Computed values

LiRhH8 (I-4) by r2SCAN+D4 => atomic volume 8.5 Å³/atom
SnAuU (P-6m2) by r²SCAN => total magnetic moment per atom 0.00 Bohr magnetons per atom
Ta3NdS6 (R32) by PBE => atomic volume 21.0 Å³/atom
HfK2Sb2 (Ibam) by PBE => total magnetic moment per atom 0.00 Bohr magnetons per atom
BiAu3K6 (Fm-3m) by r²SCAN => mass per unit volume 3.23 g cm⁻³, energy above the convex hull of competing phases 303 meV/atom, cohesion energy 1.85 eV/atom
MnO2 (I41/amd) by r2SCANh => largest atomic magnetic moment 2.49 μ_B, magnetization 0.00 T, energy of the lowest non-ferromagnetic order relative to the ferromagnetic state -39 meV per magnetic atom [experiment: MnO2 (P42/mnm): ordered moment = 2.34 μB (for Mn)]
FeClF2 (P42/mnm) by r2SCAN+U => largest atomic magnetic moment 3.99 μ_B, magnetization 0.00 T, energy of the lowest non-ferromagnetic order relative to the ferromagnetic state -85 meV per magnetic atom
Lu2NbO6H (P2/c), start: r²SCAN by G0W0@r2SCAN => smallest vertical quasi-particle gap at the G₀W₀ level with an r²SCAN reference 5.97 eV, offset of the smallest direct gap above the band gap in G0W0 starting from r2SCAN 0.06 eV
PbHgCs2 (Cmcm) by r2SCAN+rVV10, from the elastic constants => polycrystalline longitudinal sound velocity 1.71 km/s, v_t (polycrystal) 0.83 km/s, Debye temperature θ_D calculated from elastic constants 74 K
Cu2HgC4N4 (Pm) by r2SCAN+rVV10 => mass per unit volume 4.09 g cm⁻³, energy above the convex hull of competing phases 512 meV/atom, cohesion energy 4.87 eV/atom
Gd2Ba7O10 (R-3m) by r²SCAN => total magnetic moment per atom 0.00 Bohr magnetons per atom
HgTl2Te2 (Pbam) by r2SCAN+rVV10 => atomic volume 34.2 Å³/atom
Na3ScO2N6 (R-3m) by HSE06 => calculated direct gap E_g^dir 5.32 eV, mass per unit volume 2.55 g cm⁻³
TlTaCl6 (C2/c) by PBE => total magnetic moment per atom 0.00 Bohr magnetons per atom
LaAlSi (I41md) by r²SCAN => formation enthalpy -0.74 eV/atom
Ni3Ba2F12 (P-1) by r2SCAN+U => mass per unit volume 4.73 g cm⁻³, energy above the convex hull of competing phases 17 meV/atom
Sc2Bi (I4/mmm) by r²SCAN => K_0 65 GPa
MoClF2 (P42/mnm) by r2SCAN+U => total magnetic moment per atom 0.00 Bohr magnetons per atom
VMn2NiO6 (P1) by r2SCAN+rVV10 => mass per unit volume 5.42 g cm⁻³, energy above the convex hull of competing phases 19 meV/atom, cohesion energy 5.49 eV/atom, DOS at the Fermi level 0.09 per eV per atom
PtYAs (P63mc) by r²SCAN => calculated bandgap energy 0.00 eV
PtLiRbTe2 (P21/m) by r2SCAN+rVV10 => calculated bandgap energy 0.91 eV
Li5AlSi2 (P-4m2) by PBE => mass per unit volume 1.71 g cm⁻³, cohesion energy 2.84 eV/atom
Pb2Tl3Pd3Cs (P-3m1) by r²SCAN => atomic volume 29.7 Å³/atom
ReNi3Ba3O12 (Cm) by r2SCAN+U => total magnetic moment per atom 0.00 Bohr magnetons per atom